Compound & Space group & Case & Functional & Remark & Calculated electronic band gap [eV] & experimental value \\
\hline
KLaTi2O6 & Imm2 & - & RS-DDH & - & 3.43 & - \\
AlB4N5 & I-4m2 & - & M06-2X & - & 7.61 & - \\
Bi$_4$Te$_4$SeS & P2/m & - & HISS & - & 0.89 & - \\
HfMoS$_3$Te & P3m1 & at 2 GPa & HSE06+D3(BJ) & - & 0.00 & - \\
ordered Mg$_{0.25}$Cd$_{0.75}$O & P$\bar{4}$3m & - & hybrid DFT (HSE06) & - & 1.85 & - \\
W$_2$Mo$_4$Co$_3$Ru & Amm2 & - & r2SCAN+rVV10 & - & 0.00 & - \\
MgZn$_3$S$_3$Se & P3m1 & - & hybrid DFT (HSE06) & - & 2.81 & - \\
Y$_3$AlN & Pm$\bar{3}$m & +1.6% biaxial strain in the (111) plane & TM & - & 0.00 & - \\
Ge$_3$S$_5$Se & Cm & +3% biaxial strain in the (001) plane & rSCAN & - & 0.54 & - \\
Ba$_4$SiGeTe$_4$Se$_4$ & Pm & - & r2SCAN+rVV10 & - & 1.06 & - \\
CsCuCdTe2 & Cmme & - & PBE0 & - & 3.34 & - \\
HfV2Mo3 & Cmmm & - & vdW-DF2 & - & 0.00 & - \\
Hf2NbSe2Te4 & P3m1 & +1% uniaxial strain along [11-20] & HSE12s & - & 0.00 & - \\
B$_2$NP & R3m & +4.5% biaxial strain in the (10-10) plane & QSGW & - & 0.92 & - \\
MgCd$_2$S$_2$Se & Imm2 & - & DD-r2SCANH & - & 3.07 & - \\
ordered ZnS$_{0.75}$Se$_{0.25}$ & P$\bar{4}$m2 & - & DD-r2SCANH+SOC & - & 3.46 & - \\
InAl$_4$N$_3$As$_2$ & R3m & - & hybrid DFT (HSE06) & - & 0.00 & - \\
ordered MnS$_{0.25}$Te$_{0.75}$ & R3m & - & hybrid DFT (HSE06) & not the ground state & 1.17 & - \\
LiIrS$_2$ & R$\bar{3}$m & - & CAM-B3LYP & - & 5.06 & - \\
InAl$_2$As$_3$ & Imm2 & - & hybrid DFT (HSE06) & - & 1.92 & - \\
Cd$_5$MgS$_4$Se$_2$ & Pmm2 & - & r2SCAN+D3(BJ)-ATM & - & 1.62 & - \\
Sn$_3$ZnO$_4$ & Amm2 & -3% biaxial strain in the (001) plane & MS0 & - & 0.51 & - \\
tin monosulfide (SnS) & Cmc2$_1$ & -4.5% biaxial strain in the (001) plane, other dimensions held & r2SCANh & - & 1.13 & unstrained SnS (orthorhombic (GeS-type, Pnma)): band gap = 1.16 eV (single crystal, 20 K, x-polarised optical absorption) \\
monoclinic hafnium oxide & - & at 4 GPa & DD-RSH-CAM & - & 6.77 & HfO2 (monoclinic, P21/c) at ambient pressure: band gap = 5.8 eV \\
chalcopyrite ZnSiP2 & I-42d & - & MN15 & - & 3.22 & band gap = 2.1 eV (chalcopyrite, earlier experiments on single crystals) \\
KIrO$_2$ & P6$_3$/mmc & - & MN15 & - & 5.29 & - \\
NiBi$_2$ & C2/m & at 1.5 GPa & hybrid DFT (HSE06) & - & 0.00 & - \\
NbTiMo$_4$ & Cmm2 & - & vdW-DF-cx & - & 0.00 & - \\
Na$_3$SeF & Pm$\bar{3}$m & - & LDA (VWN) & - & 1.88 & - \\
ordered SrS$_{0.5}$Te$_{0.5}$ & R$\bar{3}$m & - & vdW-DF2 & - & 1.91 & - \\
MgTlInSnS$_4$ & I222 & - & hybrid DFT (HSE06) & - & 0.99 & - \\
V$_2$MoO$_8$ & Cmm2 & +1% uniaxial strain along [001] & CAM-B3LYP & - & 5.24 & - \\